First-principles data

Q: What does SevenNet-l3i5 (machine-learned potential) give for a Mg_Na center in Ag1 F2 Na1 (#166) (substitution level 1/7)?
A: The substitution energy E_sub is -2.48 eV.

Q: What does DFT-r2SCAN give for a neutral Zr-on-Y antisite in Y2ZrInO (P4/mmm) (30-atom cell)?
A: The mean outward relaxation of the nearest neighbours around the defect is -0.020 Å and the maximum host-atom displacement is 0.110 Å.

Q: What does DFT-HSE06 give for a neutral O interstitial in CaRuO4 (I41) (24-atom cell)?
A: The theoretical maximum gap around the Fermi energy is 1.482 eV, the theoretical E_gap (HOMO-LUMO) is 1.482 eV, the net magnetic moment of the simulation cell (spin only) is 2 Bohr magnetons and the maximum local spin moment is 0.950 Bohr magnetons.

Q: What does DFT-r2SCAN give for Al5 As1 Ga1 P5 (#6)?
A: The lattice parameter along the a axis is 6.743 Å, the b-axis lattice constant is 3.896 Å and the lattice parameter c is 9.541 Å.

Task: estimate the DFT-PBEsol result for an In_Cd center (site 4 of 7) in Cd7 S1 Se2 Te4 (#8) (substitution level 1/14).
Answer: substitution energy E_sub 0.69 eV

Task: estimate the DFT-r2SCAN result for the (001) surface of Ti3Zn2N (P4132) (6.8 Å film).
Answer: electron work function 3.75 eV

Q: What does r2SCAN+rVV10 give for ordered Sn0.5Ge1.5C3 (#160)?
A: The volume per atom is 11.7 A^3/atom.

Q: What does DFT-r2SCAN give for Cd2 Mg2 Se1 Te3 (#6)?
A: The theoretical E_gap is 1.87 eV.

Q: What does r2SCAN+rVV10 give for Ag substituting for Pt (next to 4 Mn and 8 Pt) in YMnPt6 (P4/mmm) (1 in 24)?
A: The density of states N(E) averaged over approximately E_F ± 0.4 eV is 0.669 states/eV per atom, the spin polarization P close to the Fermi level is 5.55 %, the net magnetic moment of the simulation cell (spin only) is 18.64 Bohr magnetons and the maximum local spin moment is 4.236 Bohr magnetons.

Task: estimate the DFT-PBEsol result for Er1 Pt1 (#62).
Answer: density of states N(E) averaged over approximately E_F ± 0.2 eV 3.572 states/eV per atom, spin polarization P close to the Fermi level -88.31 % and maximum local spin moment 2.592 Bohr magnetons
Experimentally, Er1 Pt1 (Pnma) has an ordered moment of 8.1 μB (polycrystal, for Er, 4.2 K, neutron diffraction).

Q: What does GAM give for the (10-10) surface plane of Ge2 Pt1 Ti6 (#189) (12.4 Å thick layer)?
A: The density of states N(E) averaged over approximately E_F ± 0.2 eV is 1.308 states/eV per atom.

Q: What does DFT-PBEsol give for a Ga_B center (site 1 of 2) in β-tin tetraborate (substitution level 1/16) (remark: doubtful: the cell isn't fully relaxed)?
A: The substitution energy E_sub is 2.70 eV.